Simulation summary

- monoclinic ScBiO₃ [Cc], biaxially strained by -1.2% in the (100) plane: PET-MAD-S 1.6 (machine-learned potential) (remark: doubtful) volume 13.5 Å³/atom; vs experiment: unstrained ScBiO3 (C2): volume = 13.73 Å³/atom (diffraction)
- tetragonal bismuth oxyiodide, biaxially strained by -0.8% in the (001) plane: PBE+D3(BJ) volume 24.1 Å³/atom; vs experiment: unstrained BiOI (P4/nmm): volume = 24.16 Å³/atom (diffraction)
- trigonal ordered MoS₀.₅Se₁.₅ [P3m1], biaxially strained by +0.75% in the (0001) plane: PBE+D3(BJ) volume 19.3 Å³/atom
- trigonal SiSSe [P3m1]: PBE+D3(BJ) volume 19.3 Å³/atom
- ScPb2SbO6 [P4/mmm], P4/mmm order with 67% unlike pairs: r2SCAN meta-GGA volume 13.4 Å³/atom
- HfSiC2 [P63mc]: PET-OMAD-S (machine-learned potential) volume 13.1 Å³/atom
- LaYIn2O6 [P3m1], at 3 GPa: CHGNet 0.3.0 (machine-learned potential) volume 13.7 Å³/atom
- ilmenite-type magnesium metastannate [R3̄]: DFT (PBEsol) volume 11.3 Å³/atom